{"compound": "tetragonal PbSn2La", "space_group": "No. 123", "method": "MACE-MPA-0 (machine-learned potential)", "volume [Å³/atom]": 28.7}
{"compound": "trigonal InSc2N3", "space_group": "No. 164", "method": "MACE-MPA-0 (machine-learned potential)", "volume [Å³/atom]": 12.0}
{"compound": "Rb4PdPtC4", "space_group": "C2/m", "method": "PBE", "volume [Å³/atom]": 27.3}
{"compound": "chalcopyrite GaAgS2", "space_group": "No. 122", "method": "PET-MAD-S 1.6 (machine-learned potential)", "volume [Å³/atom]": 21.5, "expt.": "volume = 21.30 Å³/atom (diffraction)"}
{"compound": "orthorhombic AlIn2P2Sb", "space_group": "No. 44", "method": "r2SCAN", "volume [Å³/atom]": 26.8}
{"compound": "hexagonal Zn5Sr", "space_group": "No. 191", "method": "r2SCAN", "volume [Å³/atom]": 18.2, "expt.": "Zn5Sr (Pnma): volume = 19.59 Å³/atom (diffraction)"}
{"compound": "KScHfSnO6", "space_group": "Pm", "method": "PBE", "volume [Å³/atom]": 14.2}
{"compound": "L12 AuPd3", "space_group": "No. 221", "method": "EAM (force field)", "volume [Å³/atom]": 15.3}
{"compound": "lautite (CuAsS)", "method": "PET-OMAD-S (machine-learned potential)", "volume [Å³/atom]": 18.9, "expt.": "volume = 19.37 Å³/atom (diffraction)"}
{"compound": "ZnCd3Se2S2", "space_group": "Pm", "method": "PBEsol", "volume [Å³/atom]": 24.9}
{"compound": "cubic Au", "space_group": "No. 225", "method": "EAM (force field)", "volume [Å³/atom]": 17.9, "expt.": "volume = 16.96 Å³/atom (diffraction)"}
{"compound": "monoclinic ordered AlAs0.5Sb0.5", "space_group": "No. 8", "method": "r2SCAN", "volume [Å³/atom]": 26.1}
{"compound": "rhombohedral WTeO6", "space_group": "No. 148", "method": "PBEsol", "volume [Å³/atom]": 12.3}
{"compound": "orthorhombic NiPdGeSi", "space_group": "No. 26", "method": "PBE", "volume [Å³/atom]": 14.4}
{"compound": "orthorhombic Na2S3", "space_group": "No. 36", "method": "MACE-MPA-0 (machine-learned potential)", "remark": "doubtful: it relaxed to a cell whose proportions differ from the given one's by over 8%", "volume [Å³/atom]": 23.1}
{"compound": "monoclinic Ga6As2Sb3P", "space_group": "No. 8", "method": "MACE-MPA-0+D3(BJ) (machine-learned potential)", "volume [Å³/atom]": 25.2}
{"compound": "orthorhombic YGe3", "space_group": "No. 63", "method": "r2SCAN", "volume [Å³/atom]": 20.7}
{"compound": "trigonal Cu2FI", "space_group": "No. 156", "method": "PBEsol", "volume [Å³/atom]": 18.5}
{"compound": "Zn3SO2", "space_group": "Cmc21", "method": "MACE-MPA-0 (machine-learned potential)", "volume [Å³/atom]": 14.5}
{"compound": "monoclinic NbTi2Zr2N5", "space_group": "No. 12", "method": "PET-MAD-S 1.6 (machine-learned potential)", "volume [Å³/atom]": 10.9}
{"compound": "InAlPAs", "space_group": "Pmn21", "method": "GFN1-xTB (tight binding)", "volume [Å³/atom]": 23.5}
{"compound": "LiBiO3", "space_group": "R-3", "method": "rSCAN", "volume [Å³/atom]": 12.4}
{"compound": "hexagonal TaHfN2", "space_group": "No. 187", "method": "PET-OMAD-S (machine-learned potential)", "volume [Å³/atom]": 10.9}
{"compound": "orthorhombic ordered Ge0.5Si0.5O2", "space_group": "No. 20", "method": "PBEsol", "volume [Å³/atom]": 14.6}